Crystal	Space group	Method	Calculated energy gap [eV]	measured
SbNbO₄	#14	DD-RSH-CAM	4.1	SbNbO4 (Pna21): band gap 3.1 eV (powder, diffuse reflectance)
Sn4O5	I4/m	PBEsol	0.0	-